Formula & Space group & Case & Method & Remark & Result & experiment \\
\hline
Hf$_{3}$Si & I$\bar{4}$ & - & DFT-PBEsol & - & D(E) averaged from about 0.4 eV below to about 0.4 eV above E$_{F}$ 0.868 states/eV per atom & - \\
Mg$_{2}$NiGa$_{3}$ & R$\bar{3}$m & - & r²SCAN+rVV10 & - & D(E) averaged from about 0.4 eV below to about 0.4 eV above E$_{F}$ 0.332 states/eV per atom & - \\
Rh$_{4}$CuZnGa$_{2}$ & P4/mmm & ordered P4/mmm structure with 100% unlike-atom pairs & PBEsol+DMFT & - & largest paramagnetic-state d-shell local moment at long times 0.070 Bohr magnetons; largest instantaneous d-electron local moment 1.153 Bohr magnetons; quasiparticle mass enhancement factor m*/m$_{b}$ 1.144 & - \\
SrCu$_{2}$O$_{3}$ & Cmmm & +3.6% shear deformation between [001] and [010] & PBEsol+DMFT & - & theoretical band gap E$_{g}$ 1.24 eV & - \\
Ba$_{2}$AlSiP & P2$_{1}$/m & - & DFT-r2SCAN & - & effective mass of electrons 0.42 m₀ & - \\
Ta3W & Immm & - & DFT-r2SCAN & - & D(E) averaged from about 0.2 eV below to about 0.2 eV above E$_{F}$ 0.881 states/eV per atom; avg. Fermi velocity v$_{F}$ 5.181 10⁵ m/s & - \\
TaP & Fm$\bar{3}$m & - & SCAN & - & D(E) averaged from about 0.2 eV below to about 0.2 eV above E$_{F}$ 0.661 states/eV per atom; avg. Fermi velocity v$_{F}$ 7.666 10⁵ m/s & - \\
Fe3Pd3Pt2Ni2 & Pm & +5.4% shear strain between [100] and [010] & DFT-PBEsol & - & mean nearest-neighbour (NN) spacing 2.479 angstrom; minimum first-shell coordination distance d$_{min}$ of Fe 2.387 angstrom; d$_{max}$ from Fe to its first coordination shell 2.956 angstrom & - \\
W$_{2}$Ir$_{3}$Ru$_{3}$ & P$\bar{3}$m1 & - & vdW-DF-C09 & doubtful: it includes the strain energy of another functional's geometry & heat of formation -0.27 eV per atom & - \\
Ti$_{2}$V$_{2}$CN$_{3}$ & Cmmm & under uniaxial strain of +1.2% in the [001] direction & GFN1-xTB (tight binding) & - & strain-induced change in total energy 1.013 meV per atom; uniaxial tensile stress (negative in compression) 3.095 GPa & - \\
TlNO2 & P3121 & +2.4% biaxial strain in the (0001) plane & DFT-HSE06 & - & a-axis lattice constant 5.822 angstrom; c-axis lattice parameter 7.359 angstrom; mass density 5.774 g/cm3; mean nearest-neighbour (NN) spacing 1.671 angstrom; minimum first-shell coordination distance d$_{min}$ of Tl 2.927 angstrom; d$_{max}$ from Tl to its first coordination shell 3.375 angstrom & unstrained TlNO2 (P3121): a = 5.549, c = 7.323 Å (neutron powder diffraction); unstrained TlNO2 (Pm-3m): density = 5.7 g/cm³ (298 K) \\
Ga3AlAsSb3 & R3m & - & SevenNet-l3i5 (machine-learned potential) & - & volume 28.1 Å³ per atom & - \\